Relaxed structures from a DFT study of interstitial Li in C (Fd-3m); neutral

They can include metastable forms, forms that only their symmetry keeps from distorting, and reference structures, such as a clean host or a free molecule. Many lattices were held, and may come from another functional.

A supercell with the defect (64 C and 1 Li atoms, net moment 1 μB), relaxed in r2SCAN:
65
Lattice="0 0 7.1222 0 -7.1222 0 7.1222 0 0" pbc="T T T"
C 3.997 -6.679 0.446
C 4.011 -3.11 0.445
C 2.232 -1.33 0.445
C 5.785 -1.345 0.446
C 0.478 -6.702 0.478
C 2.257 -4.888 0.471
C 5.762 -4.864 0.478
C 0.454 -3.085 0.471
C 3.121 -5.782 1.348
C 1.342 -3.999 1.348
C 4.889 -3.996 1.346
C 3.118 -2.224 1.335
C 6.682 -2.22 1.348
C 1.345 -0.452 1.346
C 4.895 -0.447 1.329
C 6.676 -5.787 1.364
C 2.223 -6.673 2.233
C 5.779 -6.684 2.224
C 0.449 -4.893 2.238
C 3.999 -4.899 2.225
C 2.229 -3.113 2.234
C 5.791 -3.119 2.233
C 0.443 -1.343 2.225
C 4.005 -1.337 2.224
C 1.327 -5.786 3.126
C 4.875 -5.786 3.098
C 3.117 -4.008 3.119
C 6.678 -4.015 3.126
C 1.333 -2.225 3.119
C 4.896 -2.236 3.113
C 6.677 -0.467 3.098
C 3.106 -0.446 3.113
C 0.418 -6.697 3.987
C 3.988 -6.683 3.993
C 2.225 -4.892 4.008
C 5.767 -4.924 3.987
C 0.449 -3.116 4.008
C 4.01 -3.12 4.009
C 5.781 -1.354 3.993
C 2.221 -1.331 4.009
C 6.545 -5.919 4.755
C 3.112 -5.785 4.889
C 1.377 -3.964 4.901
C 4.906 -4.016 4.897
C 3.123 -2.218 4.898
C 6.679 -2.23 4.889
C 4.852 -0.489 4.873
C 1.325 -0.436 4.897
C 5.711 -6.753 5.7
C 2.228 -6.665 5.783
C 4.001 -4.892 5.782
C 2.256 -3.086 5.781
C 5.798 -3.113 5.783
C 0.449 -1.341 5.782
C 3.994 -1.348 5.781
C 0.633 -4.709 5.887
Li 6.705 -5.759 6.527
C 4.852 -5.793 6.667
C 1.405 -5.741 6.694
C 3.129 -3.994 6.68
C 6.723 -3.937 6.694
C 1.348 -2.213 6.68
C 4.898 -2.229 6.673
C 6.671 -0.489 6.667
C 3.113 -0.444 6.673

A supercell with the defect (216 C and 1 Li atoms, net moment 1 μB), relaxed in r2SCAN:
217
Lattice="0 0 10.6834 0 -10.6834 0 10.6834 0 0" pbc="T T T"
C 4.011 -10.235 0.449
C 7.554 -10.245 0.444
C 5.787 -8.456 0.446
C 4.019 -6.668 0.449
C 7.567 -6.672 0.444
C 2.235 -4.885 0.449
C 5.79 -4.894 0.446
C 9.351 -4.892 0.448
C 0.447 -3.116 0.446
C 4.009 -3.113 0.446
C 7.565 -3.12 0.444
C 2.231 -1.336 0.444
C 5.783 -1.338 0.444
C 9.341 -1.349 0.443
C 0.48 -10.263 0.478
C 2.266 -8.445 0.476
C 9.323 -8.423 0.478
C 0.458 -6.637 0.475
C 6.673 -9.348 1.337
C 1.347 -7.556 1.35
C 4.903 -7.563 1.34
C 8.449 -7.553 1.347
C 3.122 -5.781 1.339
C 6.679 -5.783 1.336
C 1.339 -4 1.34
C 4.899 -4.004 1.336
C 8.458 -4.006 1.336
C 3.119 -2.224 1.336
C 6.676 -2.227 1.333
C 10.238 -2.23 1.337
C 1.35 -0.454 1.347
C 4.897 -0.445 1.336
C 8.456 -0.447 1.331
C 3.137 -9.341 1.354
C 10.24 -9.346 1.366
C 10.245 -5.766 1.354
C 2.235 -10.235 2.234
C 5.785 -10.238 2.227
C 9.345 -10.242 2.231
C 0.453 -8.45 2.238
C 4.017 -8.455 2.237
C 7.564 -8.457 2.229
C 2.233 -6.671 2.235
C 5.79 -6.675 2.228
C 9.352 -6.668 2.234
C 0.448 -4.886 2.237
C 4.01 -4.893 2.228
C 7.569 -4.896 2.226
C 2.228 -3.113 2.228
C 5.787 -3.116 2.225
C 9.348 -3.118 2.227
C 0.446 -1.339 2.229
C 4.007 -1.334 2.226
C 7.566 -1.337 2.223
C 1.339 -9.347 3.122
C 4.898 -9.346 3.121
C 8.454 -9.348 3.118
C 3.121 -7.564 3.123
C 6.676 -7.567 3.118
C 10.239 -7.564 3.122
C 1.339 -5.782 3.123
C 4.899 -5.785 3.118
C 8.458 -5.785 3.12
C 3.118 -4.004 3.118
C 6.677 -4.007 3.116
C 10.24 -4.004 3.121
C 1.336 -2.226 3.118
C 4.896 -2.225 3.116
C 8.456 -2.228 3.113
C 3.118 -0.445 3.12
C 6.675 -0.446 3.113
C 10.238 -0.448 3.118
C 0.445 -10.239 4.007
C 4.005 -10.238 4.009
C 7.562 -10.241 4.002
C 2.228 -8.456 4.011
C 5.784 -8.458 4.006
C 9.347 -8.458 4.007
C 0.447 -6.675 4.011
C 4.009 -6.675 4.01
C 7.568 -6.678 4.007
C 2.228 -4.894 4.01
C 5.788 -4.897 4.007
C 9.349 -4.898 4.009
C 0.445 -3.119 4.006
C 4.006 -3.115 4.007
C 7.566 -3.119 4.004
C 2.225 -1.335 4.007
C 5.784 -1.337 4.004
C 9.345 -1.341 4.002
C 10.235 -9.351 4.895
C 3.114 -9.347 4.9
C 6.668 -9.349 4.889
C 1.335 -7.567 4.901
C 4.897 -7.567 4.898
C 8.455 -7.57 4.896
C 3.118 -5.785 4.899
C 6.678 -5.789 4.897
C 10.239 -5.789 4.9
C 1.336 -4.006 4.898
C 4.896 -4.006 4.896
C 8.457 -4.011 4.895
C 3.114 -2.225 4.897
C 6.674 -2.229 4.893
C 10.237 -2.235 4.889
C 8.452 -0.45 4.889
C 1.333 -0.447 4.896
C 4.891 -0.446 4.895
C 2.22 -10.237 5.791
C 5.779 -10.241 5.78
C 9.339 -10.247 5.774
C 0.443 -8.46 5.79
C 4.006 -8.456 5.787
C 7.552 -8.463 5.772
C 2.227 -6.676 5.789
C 5.788 -6.677 5.787
C 9.349 -6.683 5.79
C 0.447 -4.897 5.787
C 4.007 -4.896 5.788
C 7.568 -4.901 5.786
C 2.226 -3.115 5.787
C 5.785 -3.118 5.785
C 9.346 -3.124 5.78
C 0.44 -1.35 5.772
C 4.002 -1.335 5.786
C 7.562 -1.341 5.78
C 8.43 -9.352 6.649
C 10.234 -0.472 6.65
C 1.325 -9.347 6.683
C 4.893 -9.348 6.674
C 3.119 -7.565 6.678
C 6.676 -7.57 6.674
C 10.239 -7.577 6.683
C 1.337 -5.784 6.678
C 4.899 -5.786 6.676
C 8.459 -5.792 6.678
C 3.116 -4.004 6.676
C 6.675 -4.011 6.675
C 10.238 -4.01 6.674
C 1.332 -2.227 6.674
C 4.891 -2.227 6.675
C 8.451 -2.24 6.667
C 6.662 -0.451 6.667
C 3.111 -0.443 6.678
C 0.416 -10.262 7.543
C 7.543 -10.25 7.548
C 9.323 -8.487 7.542
C 9.336 -1.36 7.549
C 4.004 -10.236 7.565
C 2.229 -8.451 7.569
C 5.784 -8.458 7.563
C 0.452 -6.674 7.569
C 4.012 -6.672 7.568
C 7.571 -6.683 7.568
C 2.231 -4.891 7.568
C 5.789 -4.898 7.566
C 9.35 -4.899 7.565
C 0.445 -3.119 7.563
C 4.005 -3.114 7.566
C 7.562 -3.125 7.563
C 2.22 -1.331 7.568
C 5.778 -1.341 7.563
C 10.101 -9.482 8.313
C 6.667 -9.353 8.449
C 10.233 -2.236 8.449
C 8.404 -0.499 8.43
C 3.12 -9.341 8.455
C 4.9 -7.564 8.457
C 8.465 -7.578 8.457
C 1.384 -7.519 8.462
C 3.139 -5.763 8.46
C 6.68 -5.789 8.457
C 10.245 -5.783 8.455
C 1.338 -4.003 8.457
C 4.899 -4.003 8.458
C 8.457 -4.011 8.455
C 3.114 -2.222 8.457
C 6.662 -2.241 8.454
C 1.324 -0.437 8.457
C 4.892 -0.446 8.455
C 9.266 -10.319 9.258
C 2.232 -10.225 9.345
C 5.781 -10.24 9.345
C 4.013 -8.452 9.349
C 7.556 -8.458 9.34
C 5.789 -6.674 9.347
C 9.361 -6.671 9.345
C 2.266 -6.637 9.345
C 0.452 -4.89 9.349
C 4.019 -4.884 9.347
C 7.569 -4.899 9.347
C 2.229 -3.114 9.347
C 5.782 -3.121 9.345
C 9.346 -3.122 9.345
C 7.54 -1.363 9.339
C 0.445 -1.347 9.341
C 4.004 -1.334 9.347
C 0.638 -8.268 9.447
Li 10.266 -9.321 10.083
C 8.41 -9.357 10.227
C 4.898 -9.346 10.238
C 3.138 -7.551 10.244
C 6.675 -7.565 10.237
C 1.352 -5.765 10.244
C 4.904 -5.78 10.24
C 8.463 -5.785 10.238
C 3.123 -3.999 10.24
C 6.677 -4.008 10.237
C 10.24 -4.005 10.238
C 1.338 -2.228 10.237
C 4.895 -2.226 10.237
C 8.448 -2.237 10.234
C 6.666 -0.454 10.234
C 10.229 -0.493 10.226
C 3.118 -0.44 10.238
C 1.41 -9.3 10.258
C 10.286 -7.494 10.257

A supercell with the defect (64 C and 1 Li atoms, net moment 1 μB), relaxed in HSE06 with r2SCAN's correction to the forces for the k-mesh:
65
Lattice="0 0 7.0868 0 -7.0868 0 7.0868 0 0" pbc="T T T"
C 3.978 -6.647 0.443
C 3.992 -3.095 0.441
C 2.221 -1.325 0.441
C 5.757 -1.339 0.443
C 0.476 -6.669 0.472
C 2.247 -4.864 0.468
C 5.735 -4.841 0.472
C 0.453 -3.07 0.468
C 3.106 -5.753 1.341
C 1.335 -3.979 1.341
C 4.864 -3.975 1.339
C 3.102 -2.212 1.328
C 6.647 -2.208 1.341
C 1.338 -0.45 1.339
C 4.87 -0.444 1.323
C 6.643 -5.757 1.355
C 5.752 -6.651 2.211
C 2.213 -6.641 2.22
C 0.447 -4.869 2.224
C 3.98 -4.875 2.212
C 2.219 -3.098 2.22
C 5.763 -3.104 2.22
C 0.442 -1.337 2.212
C 3.986 -1.331 2.211
C 1.32 -5.756 3.11
C 4.85 -5.757 3.083
C 3.101 -3.987 3.103
C 6.644 -3.994 3.11
C 1.326 -2.212 3.103
C 4.871 -2.224 3.097
C 6.644 -0.463 3.083
C 3.09 -0.443 3.097
C 0.419 -6.665 3.965
C 3.97 -6.65 3.971
C 2.215 -4.868 3.986
C 5.738 -4.897 3.965
C 0.448 -3.101 3.986
C 3.991 -3.105 3.987
C 2.212 -1.326 3.987
C 5.753 -1.347 3.971
C 6.511 -5.889 4.733
C 4.826 -0.487 4.848
C 3.096 -5.755 4.865
C 4.881 -3.995 4.872
C 1.371 -3.942 4.873
C 3.107 -2.206 4.873
C 6.645 -2.217 4.865
C 1.318 -0.433 4.872
C 5.682 -6.721 5.674
C 2.218 -6.633 5.753
C 3.982 -4.869 5.752
C 2.245 -3.071 5.751
C 5.77 -3.099 5.753
C 0.448 -1.335 5.752
C 3.975 -1.342 5.751
C 0.632 -4.685 5.857
Li 6.673 -5.729 6.49
C 4.829 -5.764 6.634
C 3.112 -3.974 6.646
C 1.34 -2.201 6.646
C 4.872 -2.217 6.64
C 6.636 -0.484 6.634
C 3.097 -0.441 6.64
C 1.396 -5.714 6.662
C 6.686 -3.917 6.662

A supercell with the defect (64 C and 1 Li atoms, net moment 1 μB), relaxed in PBEsol with r2SCAN's correction to the forces for the k-mesh:
65
Lattice="0 0 7.1099 0 -7.1099 0 7.1099 0 0" pbc="T T T"
C 3.991 -6.668 0.444
C 4.004 -3.105 0.442
C 2.229 -1.33 0.442
C 5.775 -1.343 0.444
C 0.479 -6.695 0.476
C 2.252 -4.879 0.467
C 5.749 -4.856 0.476
C 0.455 -3.083 0.466
C 3.115 -5.772 1.345
C 1.339 -3.992 1.345
C 4.878 -3.987 1.344
C 3.112 -2.219 1.332
C 6.668 -2.216 1.345
C 1.344 -0.452 1.345
C 4.886 -0.445 1.327
C 6.664 -5.776 1.362
C 2.221 -6.662 2.227
C 5.771 -6.673 2.219
C 0.45 -4.885 2.232
C 3.993 -4.89 2.22
C 2.226 -3.108 2.227
C 5.781 -3.113 2.227
C 0.444 -1.341 2.22
C 3.999 -1.335 2.218
C 1.326 -5.774 3.119
C 4.868 -5.775 3.094
C 3.111 -4 3.113
C 6.666 -4.005 3.119
C 1.331 -2.219 3.113
C 4.887 -2.23 3.107
C 6.665 -0.462 3.095
C 3.101 -0.444 3.107
C 0.423 -6.685 3.979
C 3.984 -6.671 3.985
C 2.223 -4.885 3.997
C 5.759 -4.911 3.979
C 0.449 -3.111 3.997
C 4.004 -3.115 4
C 5.773 -1.351 3.985
C 2.219 -1.33 4
C 6.54 -5.899 4.754
C 3.106 -5.774 4.88
C 1.374 -3.957 4.886
C 4.896 -4.007 4.889
C 3.117 -2.213 4.889
C 6.666 -2.224 4.88
C 4.845 -0.486 4.863
C 1.324 -0.434 4.889
C 5.703 -6.74 5.691
C 2.226 -6.656 5.771
C 3.995 -4.885 5.77
C 2.25 -3.083 5.77
C 5.788 -3.108 5.77
C 0.45 -1.339 5.77
C 3.988 -1.346 5.77
C 0.626 -4.71 5.865
Li 6.691 -5.751 6.526
C 4.843 -5.781 6.657
C 1.4 -5.734 6.68
C 3.121 -3.987 6.667
C 6.707 -3.931 6.681
C 1.344 -2.21 6.667
C 4.888 -2.224 6.662
C 6.659 -0.487 6.658
C 3.107 -0.443 6.662
